[HSE06] KPbF3 (Pnma): computed direct gap Eg^dir = 4.66 eV, crystal density = 5.04 g/cm3, energy above the convex hull of competing phases = 22 meV atom⁻¹
[r2SCAN+rVV10] Rb₆IrAu₅Sb₄ (P2/m, monoclinic): computed direct gap Eg^dir = 0.51 eV
[HSE06] CsMg₄P₃ (P4/mmm, tetragonal): computed direct gap Eg^dir = 2.17 eV, computed Eg^SOC = 2.05 eV
[HSE06] GaAl3O6 (R3): computed direct gap Eg^dir = 6.96 eV, computed Eg^SOC = 6.88 eV, crystal density = 4.68 g/cm3, energy above the convex hull of competing phases = 13 meV atom⁻¹; vs measured: GaAl3O6 (alloy, R-3c): band gap = 7.88 eV (film, XPS energy-loss onset)
[HSE06] BaSrSmAgO5 (Pmc21) (remark: 4f levels left out): computed direct gap Eg^dir = 2.58 eV, computed Eg^SOC = 2.42 eV
[HSE06] Al2V2O7 (C2/c): computed direct gap Eg^dir = 2.66 eV, crystal density = 3.54 g/cm3, energy above the convex hull of competing phases = 65 meV atom⁻¹
[HSE06] rhombohedral lanthanum gallium oxide (R3̄c, rhombohedral): computed direct gap Eg^dir = 5.60 eV; vs measured: LaGaO3 (Pnma): band gap = 4.4 eV
[HSE06] CsBa₆HfRu₄O₁₈ (P3m1, trigonal): computed direct gap Eg^dir = 1.47 eV
[HSE06] CsLa₃P₂Se₂ (R3̄m, rhombohedral): computed direct gap Eg^dir = 1.47 eV, computed Eg^SOC = 1.05 eV, crystal density = 5.04 g/cm3, energy above the convex hull of competing phases = 13 meV atom⁻¹
[HSE06] LuAu₃Sc₂O₆ (P6₃/mcm, hexagonal): computed direct gap Eg^dir = 3.17 eV, computed Eg^SOC = 2.91 eV
[r²SCAN] ordered Cd₀.₅Zn₀.₅Se₀.₅S₀.₅ (P222₁, orthorhombic): computed direct gap Eg^dir = 1.53 eV; vs measured: Cd0.5Zn0.5Se0.5S0.5 (wurtzite, P63mc): band gap = 2.45 eV (film, 300 K, optical transmission)
[HSE06+D3] CsMgGaTe₃ (Cmcm, orthorhombic): computed direct gap Eg^dir = 1.33 eV, computed Eg^SOC = 1.02 eV, crystal density = 5.19 g/cm3, energy above the convex hull of competing phases = 23 meV atom⁻¹